Calculated properties

* Ni3IrGe2Si2 (I4mm), -2% uniaxial strain along [110]: GGA-PBE lattice constant a 4.626 Å, lattice constant c 9.821 Å, density 9.009 g/cm³, mean distance to the nearest neighbour 2.431 Å, shortest distance from Si to its first shell of neighbours 2.446 Å, longest distance from Si to its first shell of neighbours 2.465 Å
* Pb2HgSn2Te5 (P4mm), +1% biaxial strain in the (001) plane: r²SCAN (remark: doubtful: the k-mesh, or the interpolation on it, may be too coarse) lattice constant a 4.493 Å
* Cu2InAlO4 (P-3m1), +1.2% [1-100] uniaxial strain: GGA-PBE lattice constant a 3.135 Å, lattice constant c 11.62 Å, density 5.635 g/cm³, mean distance to the nearest neighbour 1.915 Å, shortest distance from O to its first shell of neighbours 1.858 Å, longest distance from O to its first shell of neighbours 2.038 Å
* MnCoSb4 (P2/m), +2% [100] uniaxial strain: GGA-PBEsol lattice constant a 5.795 Å, lattice constant b 3.260 Å, lattice constant c 6.440 Å, density 8.203 g/cm³, mean distance to the nearest neighbour 2.542 Å, shortest distance from Mn to its first shell of neighbours 2.590 Å
* Hf3SnS8 (P-3m1), ε_biax = +1% in the (0001) plane: PBE+D3(BJ) lattice constant a 3.651 Å, lattice constant c 22.98 Å, density 5.699 g/cm³, mean distance to the nearest neighbour 2.555 Å, shortest distance from S to its first shell of neighbours 2.547 Å, longest distance from S to its first shell of neighbours 2.577 Å
* Cd5SSe2Te2 (R3m): GGA-PBE lattice constant a 4.465 Å, lattice constant c 54.74 Å, density 5.308 g/cm³, mean distance to the nearest neighbour 2.688 Å, shortest distance from Se to its first shell of neighbours 2.676 Å, longest distance from Se to its first shell of neighbours 2.714 Å
* brookite (titania), ε_biax = +0.8% in the (010) plane: GGA-PBEsol lattice constant a 5.167 Å, lattice constant b 9.091 Å, lattice constant c 5.487 Å, density 4.117 g/cm³, mean distance to the nearest neighbour 1.881 Å, shortest distance from O to its first shell of neighbours 1.863 Å [observed: TiO2 (Pbca): a = 5.145, b = 9.184, c = 5.447 Å (diffraction, on the paper's own axes); unstrained TiO2 (brookite, Pbca): density = 4.14 g/cm³ (specific gravity of mineral)]
* BaSnO3 (Imma), +0.8% uniaxial strain along [001]: GGA-PBEsol lattice constant a 5.825 Å, lattice constant b 8.234 Å, lattice constant c 5.898 Å, density 7.138 g/cm³, mean distance to the nearest neighbour 2.220 Å, shortest distance from Sn to its first shell of neighbours 2.062 Å [observed: unstrained BaSnO3 (cubic, Pm-3m): density = 7.24 g/cm³ (298 K)]
* Cu3Al5 (Pmm2), -1.5% [001] uniaxial strain: GGA-PBE lattice constant a 3.795 Å, lattice constant b 5.675 Å, lattice constant c 5.352 Å, density 4.689 g/cm³, mean distance to the nearest neighbour 2.624 Å, shortest distance from Cu to its first shell of neighbours 2.594 Å
* delafossite silver indium oxide: GGA-PBEsol lattice constant a 3.275 Å, lattice constant c 18.83 Å, density 7.255 g/cm³, mean distance to the nearest neighbour 2.093 Å [observed: a = 3.276, c = 18.875 Å (3-layer polytype, powder X-ray diffraction)]
* ordered Sb2Se0.5Te2.5 (Cm), under 8 GPa: PBE+D3(BJ) lattice constant a 14.47 Å, lattice constant b 3.978 Å, lattice constant c 8.928 Å, density 7.782 g/cm³, mean distance to the nearest neighbour 2.833 Å, shortest distance from Sb to its first shell of neighbours 2.693 Å
* MnVN2Br2 (P-6m2): rev-vdW-DF2 lattice constant a 3.315 Å, lattice constant c 10.85 Å, density 4.723 g/cm³, mean distance to the nearest neighbour 2.129 Å, shortest distance from Br to its first shell of neighbours 2.605 Å, longest distance from Br to its first shell of neighbours 2.605 Å
* Lu2GaScO6 (P-6m2): LDA lattice constant a 3.447 Å, lattice constant c 11.79 Å, density 7.672 g/cm³, mean distance to the nearest neighbour 2.012 Å, shortest distance from Ga to its first shell of neighbours 1.874 Å, longest distance from Ga to its first shell of neighbours 1.990 Å
* ordered Hf0.5Zr0.5N (Amm2): GGA-PBEsol lattice constant a 5.413 Å, lattice constant b 3.142 Å, lattice constant c 5.441 Å, density 10.69 g/cm³, mean distance to the nearest neighbour 2.256 Å
* NbNO (I4_1md), ε_biax = +3% in the (001) plane: GGA-PBEsol lattice constant a 4.021 Å, lattice constant c 9.774 Å, density 5.167 g/cm³, mean distance to the nearest neighbour 1.937 Å, shortest distance from Nb to its first shell of neighbours 1.898 Å, longest distance from Nb to its first shell of neighbours 2.083 Å
* PdPt3SiGe3 (Pm): r²SCAN lattice constant a 5.737 Å, lattice constant b 3.658 Å, lattice constant c 6.117 Å, density 12.13 g/cm³, mean distance to the nearest neighbour 2.465 Å, β of the conventional cell 90.17 °
* Ba2LiScO4 (P4/mmm), ε_biax = +1% in the (001) plane: GGA-PBEsol lattice constant a 4.150 Å, lattice constant c 7.965 Å, density 4.728 g/cm³, mean distance to the nearest neighbour 2.129 Å, shortest distance from O to its first shell of neighbours 1.770 Å, longest distance from O to its first shell of neighbours 2.075 Å
* W2Mo (I4/mmm): GGA-PBEsol lattice constant a 3.145 Å, lattice constant c 9.439 Å, density 16.49 g/cm³, mean distance to the nearest neighbour 2.724 Å
* Mo4S2Se3Te3 (P3m1): PBE+D3(BJ) lattice constant a 3.324 Å, lattice constant c 25.87 Å, density 7.163 g/cm³, mean distance to the nearest neighbour 2.539 Å
* Na3Cl2Br (P-6m2), ε_biax = -1.5% in the (0001) plane: GGA-PBEsol lattice constant a 3.885 Å, lattice constant c 10.58 Å, density 2.640 g/cm³, mean distance to the nearest neighbour 2.829 Å, shortest distance from Cl to its first shell of neighbours 2.804 Å, longest distance from Cl to its first shell of neighbours 2.854 Å
* Mo5Cr2 (Fmmm), ε_biax = +2% in the (001) plane: GGA-PBEsol lattice constant a 3.134 Å, lattice constant b 4.437 Å, lattice constant c 29.29 Å, density 9.520 g/cm³, mean distance to the nearest neighbour 2.588 Å, shortest distance from Cr to its first shell of neighbours 2.538 Å
* Hf3V2Se10 (P-3m1), ε_biax = +1.5% in the (0001) plane: PBE+D3(BJ) lattice constant a 3.649 Å, lattice constant c 29.36 Å, density 7.000 g/cm³, mean distance to the nearest neighbour 2.610 Å, shortest distance from V to its first shell of neighbours 2.543 Å, longest distance from V to its first shell of neighbours 2.545 Å
* bcc barium metal: GGA-PBEsol lattice constant a 4.878 Å, density 3.928 g/cm³, mean distance to the nearest neighbour 4.225 Å [observed: a = 5.023 Å (α, bcc, 298 K), density = 3.59 g/cm³ (bcc, 293 K, X-ray diffraction)]
* MnFeGe (P63/mmc), +1% biaxial strain in the (0001) plane: GGA-PBEsol lattice constant a 4.083 Å, lattice constant c 4.929 Å, density 8.559 g/cm³, mean distance to the nearest neighbour 2.393 Å, shortest distance from Fe to its first shell of neighbours 2.357 Å, longest distance from Fe to its first shell of neighbours 2.660 Å [observed: unstrained MnFeGe (MnGeNi type, hexagonal, P63/mmc): a = 4.104, c = 5.223 Å]
* Fe4Sn2O9F2 (C2/m): PBE+U lattice constant a 13.51 Å, lattice constant b 3.297 Å, lattice constant c 11.57 Å, β of the conventional cell 116.3 °
* Co3NiSi4 (R3): GGA-PBE lattice constant a 6.277 Å, lattice constant c 7.727 Å, density 6.572 g/cm³, mean distance to the nearest neighbour 2.325 Å, shortest distance from Si to its first shell of neighbours 2.316 Å, longest distance from Si to its first shell of neighbours 2.773 Å
* Pb4Hf2V2O13 (Imm2): PBE+U lattice constant a 7.392 Å, lattice constant b 7.513 Å, lattice constant c 10.67 Å
* Nb3Mo3Al2 (R32), ε_biax = +1% in the (0001) plane: GGA-PBEsol lattice constant a 7.193 Å, lattice constant c 8.605 Å, density 8.017 g/cm³, mean distance to the nearest neighbour 2.591 Å, shortest distance from Mo to its first shell of neighbours 2.524 Å, longest distance from Mo to its first shell of neighbours 3.136 Å
* ordered In0.5Al0.5N (P3m1): GGA-PBEsol lattice constant a 3.315 Å, lattice constant c 10.85 Å, density 5.460 g/cm³, mean distance to the nearest neighbour 1.972 Å, shortest distance from In to its first shell of neighbours 2.091 Å, longest distance from In to its first shell of neighbours 2.188 Å
* Fe2Sn (Cmmm): GGA-PBEsol lattice constant a 4.036 Å, lattice constant b 7.114 Å, lattice constant c 2.930 Å, density 9.094 g/cm³, mean distance to the nearest neighbour 2.474 Å
* Ta2NbSe2Te4 (Cm), +1.5% [001] uniaxial strain: PBE+D3(BJ) lattice constant a 14.09 Å, lattice constant b 3.524 Å, lattice constant c 9.122 Å, density 8.740 g/cm³, mean distance to the nearest neighbour 2.642 Å, shortest distance from Nb to its first shell of neighbours 2.556 Å
* Hf3Zr3Ti2O16 (C2), -0.5% biaxial strain in the (010) plane: GGA-PBE lattice constant a 11.45 Å, lattice constant b 5.090 Å, lattice constant c 10.06 Å, density 7.204 g/cm³, mean distance to the nearest neighbour 1.983 Å, shortest distance from Ti to its first shell of neighbours 1.839 Å